DFT results

With HSE06, we obtain for cubic Cu4TiS4 (P-43m) a computed least direct gap of 2.60 eV.
Calculations on monoclinic PdPS (C2/c) with HSE06 yield a computed least direct gap of 2.05 eV. In experiments on PdPS (Pbcn), the band gap is 1.4 eV (single crystal, 300 to 450 K, thermal gap, twice the activation energy, resistivity vs temperature).
With HSE06+D3, we obtain for trigonal Si3As2I3 (P312) a computed least direct gap of 2.02 eV, a density of 4.02 g/cm³ and an energy above competing phases of 26 meV/atom.
With r2SCAN+rVV10, we obtain for Y2HgSe4 (P2/c) a computed least direct gap of 2.29 eV.
Calculations on tetragonal CdCl2 (P4_2/nmc) with r2SCAN+D4 yield a computed least direct gap of 3.37 eV. In the lab, CdCl2 (R-3m) shows a band gap of 6.4 eV (single crystal, near-normal-incidence reflectance).
With r²SCAN, we obtain for triclinic K2PbO2 (P-1) a computed least direct gap of 2.22 eV.
With HSE06, we obtain for tetragonal LuScV2O8 (I-4m2) a computed least direct gap of 4.30 eV.
Calculations on monoclinic Ba5W2O11 (C2/m) with HSE06 yield a computed least direct gap of 4.26 eV.
Calculations on Lu3Ga5O12 garnet with HSE06 yield a computed least direct gap of 5.21 eV. When it is measured, the optical gap is 5.53 eV (295 K, absorption onset).
Calculations on orthorhombic Tl2AgPS4 (C222) with HSE06 yield a computed least direct gap of 2.36 eV.
With HSE06, we obtain for tetragonal Tl5OBr3 (I4/mcm) a computed least direct gap of 1.51 eV.
Calculations on rhombohedral RbSbF6 (R-3) with HSE06 yield a computed least direct gap of 7.84 eV.
With HSE06, we obtain for chalcopyrite MgSiAs2 a computed least direct gap of 1.81 eV. In the lab, it shows a band gap of 1.83 eV.
With HSE06, we obtain for anti-PbCl2-type Cs2S a computed least direct gap of 3.30 eV.
With HSE06+D3, we obtain for Ga2S3 (I-4m2) a computed least direct gap of 2.86 eV, a density of 3.63 g/cm³ and an energy above competing phases of 119 meV/atom. In the lab, Ga2S3 (Cc) shows a band gap of 3.4 eV and a density of 3.6 g/cm³.
With r²SCAN, we obtain for orthorhombic SrMgGeO4 (Pnma) a computed least direct gap of 4.21 eV.
Calculations on rhombohedral HgSnF6 (R-3) with HSE06 yield a computed least direct gap of 4.44 eV.
Calculations on PbZrO3 (R3c) with HSE06 yield a computed least direct gap of 4.13 eV.
Calculations on rhombohedral RbCoS2 (R-3m) with r2SCAN+rVV10 yield a computed least direct gap of 1.39 eV.
With HSE06, we obtain for wurtzite BeTe a computed least direct gap of 3.56 eV. Measurements on BeTe (zinc blende, F-43m) find a smallest direct gap of 4.1 eV (300 K, optical reflection).
Calculations on tetragonal PaSn2O4Cl (P4/mmm) with HSE06 yield a computed least direct gap of 2.14 eV.
With HSE06, we obtain for orthorhombic Zn3Be2Te5 (Imm2) a computed least direct gap of 2.86 eV and a density of 5.40 g/cm³. When Zn3Be2Te5 (alloy, F-43m) is measured, the smallest direct gap is 2.97 eV (film, doped, 295 K, optical absorption edge).
Calculations on hexagonal InAlO3 (P6_3/mmc) with HSE06 yield a computed least direct gap of 4.39 eV.
With r²SCAN, we obtain for cubic Th3P4-type Ti3N4 a computed least direct gap of 0.52 eV.